Calculated properties

## Sr2NbTiO6 [P4/mmm, tetragonal]
MACE-MPA-0 (machine-learned potential) results
bulk modulus K: 168 GPa

## rutile NbO2
vdW-DF2 results
near-Fermi-level density of states (DOS, window half-width ≈ 0.2 eV): 0.617 states/eV per atom
energy per atom referenced to the C2/m structure: -10.41 meV/atom

## Hf2ZrSiO8 [Pmm2, orthorhombic]
DFT (PBEsol) results
ΔEf: -3.0 eV/atom

## zinc-blende CdSe [F-43m, cubic], using the HgSe cell parameters
DFT (PBE) results
Voigt-Reuss-Hill Poisson ratio ν_VRH: 0.326
speed of sound (longitudinal, polycrystalline): 3.401 km/s
isotropic aggregate VS: 1.729 km/s
elastic-constant Debye temperature TD: 183.6 K
observed: unstrained CdSe (P63mc): Poisson's ratio 0.37, longitudinal speed of sound 3.86 km/s (300 K), Debye temperature 180 K; unstrained CdSe (hexagonal, class 6mm, P63mc): transverse speed of sound 1.54 km/s (piezoelectrically stiffened shear mode v4D)

## RhCuAl [P3m1]
PET-OMat-S (machine-learned potential) results
bulk modulus K: 147 GPa

## CsCl-type FeRh, (001) biaxial strain, ε = -3%
PET-OMat-S (machine-learned potential) results
atomic volume: 13 Å³/atom
observed: unstrained FeRh (Pm-3m): volume 13.41 Å³/atom (diffraction)

## moissanite-6H (SiC), initially P63mc, polymorph 2
TPSS results
theoretical minimum direct band gap: 3.081 eV
observed: SiC (cubic, F-43m): smallest direct gap 6.0 eV (300 K)

## CuInAsCl [I2_12_12_1, orthorhombic], (100) biaxial strain, ε = +1%
DFT (PBEsol) results
maximum first-shell Cu–neighbour separation r_max: 2.426 Å
out-of-plane strain normal to (100): -1.273 %